DFT results

HSE06 run on Mo2VC [P63/mmc], on the lattice of Ti2VC finished: calculated energy gap = 0.00 eV
r2SCAN run on YPd [Cmcm] (remark: without LO-TO splitting) finished: top zone-centre optical mode = 169 1/cm
BEEF-vdW run on ordered RbHg0.5Zn0.5F3 [Fm-3m] finished: V/N = 17.6 Å^3/atom
HSE06 run on CdAl2Se4 [I-42m] finished: V/N = 25.9 Å^3/atom; vs experiment: CdAl2Se4 (I-4): volume = 25.20 Å³/atom (diffraction)
HSE06 run on MgTiNi2 [Fm-3m], on the lattice of MgZrNi2 finished: average DOS within approximately ±0.2 eV of the Fermi level = 0.216 states/eV per atom, degree of spin polarisation around EF = 99.97 %, maximum atom-resolved spin moment = 0.992 Bohr magnetons
LDA run on Lu3AlN [Pm-3m] finished: average DOS within approximately ±0.2 eV of the Fermi level = 0.348 states/eV per atom
MS0 run on Heusler TiCu2Al finished: average DOS within approximately ±0.2 eV of the Fermi level = 0.395 states/eV per atom, mean Fermi velocity ⟨vF⟩ = 5.388 10⁵ m/s
HISS run on BaTa2O6 [Pbam] finished: V/N = 13.7 Å^3/atom
r2SCAN run on KAgPtF6 [P312], on the lattice of RbAgPtF6 finished: calculated lowest direct band-gap energy E_dir = 2.714 eV
r2SCAN run on CrP [Cmcm] (remark: without LO-TO splitting) finished: top zone-centre optical mode = 512 1/cm
PET-OMat-S (machine-learned potential) run on MgZr3Pt2PdAl2 [Amm2] finished: V/N = 18.3 Å^3/atom
r2SCAN run on cubic BAs, +3% uniaxial strain along [001], other dimensions held (remark: without LO-TO splitting) finished: top zone-centre optical mode = 677 1/cm; vs experiment: unstrained BAs (zinc blende, F-43m): highest zone-centre phonon = 697.7 cm⁻¹ (single crystal, Raman spectroscopy)
PBEsol run on YPd6Ga [P4/mmm] finished: E_f = -0.67 eV atom⁻¹
PBEsol run on CuHg2BSe2S2 [Pmn21] finished: calculated density = 7.096 g/cm^3, mean distance to the closest neighbouring atom = 2.159 angstrom, unit-cell parameter a = 7.577 angstrom, b-axis lattice constant = 6.792 angstrom, lattice constant c = 6.345 angstrom, average distance from the Cu site to its 4 nearest neighbors = 2.354 angstrom
MACE-MPA-0 (machine-learned potential) run on ScZn2SbS5O [P1] finished: GH = 25.14 GPa, VRH Young's modulus = 67.72 GPa, highest Γ-point phonon frequency of the simulation cell = 553.3 1/cm, enthalpy of mixing ΔH_mix from the R3 end members ScZn2SbO6 and ScZn2SbS6 = 19.00 meV/atom, isotropic Poisson ratio (VRH) = 0.347, longitudinal acoustic velocity (polycrystalline average) = 5.111 km/s
rVV10 run on YBr2Cl [P1], on the lattice of ScBr2Cl finished: lowest q = 0 optical phonon frequency ν_opt (minus sign if imaginary) = 51.31 1/cm